Calculated properties

crystal  symmetry  system  theory  result  measured
GeOSe  P21/c  at 300 K  r²SCAN+rVV10  phononic part of the thermal conductivity for heat flow along the crystallographic a axis 0.75 W/(m K); lattice thermal conductivity κl in the b direction 2.6 W/(m K); κph ∥ c 3.7 W/(m K)  -
moganite-type aluminium orthophosphate  -  at 600 K  r2SCAN  phononic part of the thermal conductivity 2.9 W/(m K); lattice thermal conductivity without isotope scattering 2.9 W/(m K); κ_lat (grain size 100 nm) 2.5 W/(m K); lattice thermal diffusivity αL 1.1 mm²/s; anharmonic linewidth/frequency (heat-capacity-weighted, %) 3.1  -
RbPbPS4  P212121  at 300 K  r²SCAN+rVV10  phononic part of the thermal conductivity 0.41 W/(m K); lattice thermal conductivity without isotope scattering 0.41 W/(m K); κ_lat (grain size 100 nm) 0.38 W/(m K); lattice thermal diffusivity αL 0.29 mm²/s; volumetric specific heat at constant volume 1.39 MJ/(m³ K); anharmonic linewidth/frequency (heat-capacity-weighted, %) 7.0  -
Ba5B4O10F2  C2/c  at 300 K  r2SCAN  phononic part of the thermal conductivity 0.79 W/(m K); lattice thermal conductivity without isotope scattering 0.80 W/(m K); lattice thermal diffusivity αL 0.40 mm²/s; anharmonic linewidth/frequency (heat-capacity-weighted, %) 5.4  -
calcite (calcium carbonate)  -  at 300 K  r2SCAN  phononic part of the thermal conductivity 3.8 W/(m K); lattice thermal conductivity without isotope scattering 3.8 W/(m K); κ_lat (grain size 100 nm) 3.3 W/(m K); lattice thermal diffusivity αL 1.8 mm²/s; anharmonic linewidth/frequency (heat-capacity-weighted, %) 3.0  thermal conductivity 3.2 W/(m K) (313 K, Colora Thermoconductometer)
Rb6Si2O7  P21/c  at 300 K  r2SCAN  phononic part of the thermal conductivity for heat flow along the crystallographic a axis 0.77 W/(m K)  -
Be3ZnRbF9  P-6c2  at 300 K  r2SCAN  phononic part of the thermal conductivity for heat flow along the crystallographic a axis 1.1 W/(m K); lattice thermal conductivity κl in the b direction 1.1 W/(m K); κph ∥ c 1.8 W/(m K)  -
WP3O9  Cc  at 300 K  r²SCAN+U  phononic part of the thermal conductivity for heat flow along the crystallographic a axis 1.3 W/(m K)  -
NaLa2(CO3)3F  P-6m2  at 300 K  r2SCAN  κph ∥ c 2.9 W/(m K)  -
Ba3CoC3N3  P63/m  at 300 K  r2SCAN  κph ∥ c 4.7 W/(m K)  -
BaAu2S4O16  C2/m  at 600 K  r2SCAN  lattice thermal conductivity κl in the b direction 2.0 W/(m K)  -
Zn2K2Si8O19  C2  at 300 K  r2SCAN  phononic part of the thermal conductivity 1.6 W/(m K); lattice thermal conductivity without isotope scattering 1.6 W/(m K); κ_lat (grain size 100 nm) 1.5 W/(m K); lattice thermal diffusivity αL 0.78 mm²/s; anharmonic linewidth/frequency (heat-capacity-weighted, %) 2.9  -
AlCaSiH  P3m1  at 600 K  r2SCAN  κph ∥ c 2.6 W/(m K)  -
Sn3WP6O24  R3  at 300 K  r2SCAN  phononic part of the thermal conductivity 1.4 W/(m K); lattice thermal conductivity without isotope scattering 1.4 W/(m K); κ_lat (grain size 100 nm) 1.2 W/(m K); lattice thermal diffusivity αL 0.73 mm²/s; anharmonic linewidth/frequency (heat-capacity-weighted, %) 2.5  -
Be2RbF5  C2  at 300 K  r2SCAN  phononic part of the thermal conductivity for heat flow along the crystallographic a axis 2.4 W/(m K); lattice thermal conductivity κl in the b direction 2.3 W/(m K); κph ∥ c 0.89 W/(m K)  -
Mo2Cu3O9  P-1  at 300 K  r2SCAN  phononic part of the thermal conductivity for heat flow along the crystallographic a axis 1.5 W/(m K); lattice thermal conductivity κl in the b direction 0.76 W/(m K); κph ∥ c 1.5 W/(m K)  -
magnesium carbodiimide  P63/mmc  at 600 K  r2SCAN  phononic part of the thermal conductivity 12 W/(m K); lattice thermal conductivity without isotope scattering 12 W/(m K); κ_lat (grain size 100 nm) 10 W/(m K); lattice thermal diffusivity αL 3.8 mm²/s; anharmonic linewidth/frequency (heat-capacity-weighted, %) 4.5  -
LiLa(CO3)2  C2/c  at 600 K  r2SCAN  phononic part of the thermal conductivity 1.6 W/(m K); lattice thermal conductivity without isotope scattering 1.6 W/(m K); κ_lat (grain size 100 nm) 1.5 W/(m K); lattice thermal diffusivity αL 0.54 mm²/s; anharmonic linewidth/frequency (heat-capacity-weighted, %) 5.3  -
barium metaborate  R-3c  at 300 K  r2SCAN  phononic part of the thermal conductivity 1.7 W/(m K); lattice thermal conductivity without isotope scattering 1.7 W/(m K); κ_lat (grain size 100 nm) 1.3 W/(m K); lattice thermal diffusivity αL 0.96 mm²/s; anharmonic linewidth/frequency (heat-capacity-weighted, %) 3.1  thermal conductivity 1.65 W/(m K) (single crystal, along c, 300 K, steady-state axial heat flow)
KNiGa2(PO4)3·2H2O  C2/c  at 300 K  r²SCAN+U  phononic part of the thermal conductivity for heat flow along the crystallographic a axis 1.5 W/(m K); lattice thermal conductivity κl in the b direction 1.1 W/(m K)  -
K2B12H12  Fm-3  at 600 K  r2SCAN  phononic part of the thermal conductivity 0.48 W/(m K); lattice thermal conductivity without isotope scattering 0.49 W/(m K); κ_lat (grain size 100 nm) 0.47 W/(m K); lattice thermal diffusivity αL 0.20 mm²/s; anharmonic linewidth/frequency (heat-capacity-weighted, %) 5.5  -
Be2(BO3)F  R-3c  at 600 K  r2SCAN  phononic part of the thermal conductivity for heat flow along the crystallographic a axis 7.5 W/(m K); lattice thermal conductivity κl in the b direction 7.5 W/(m K); κph ∥ c 5.9 W/(m K)  -
sodium iron double molybdate  C2/c  at 300 K  r²SCAN+U  phononic part of the thermal conductivity 1.5 W/(m K); lattice thermal conductivity without isotope scattering 1.5 W/(m K); κ_lat (grain size 100 nm) 1.4 W/(m K); lattice thermal diffusivity αL 0.70 mm²/s; anharmonic linewidth/frequency (heat-capacity-weighted, %) 4.3  -
sodalite-type Mg4P6N12S  -  at 300 K  r2SCAN  phononic part of the thermal conductivity 42 W/(m K); κ_lat (grain size 100 nm) 13 W/(m K); lattice thermal diffusivity αL 22 mm²/s  -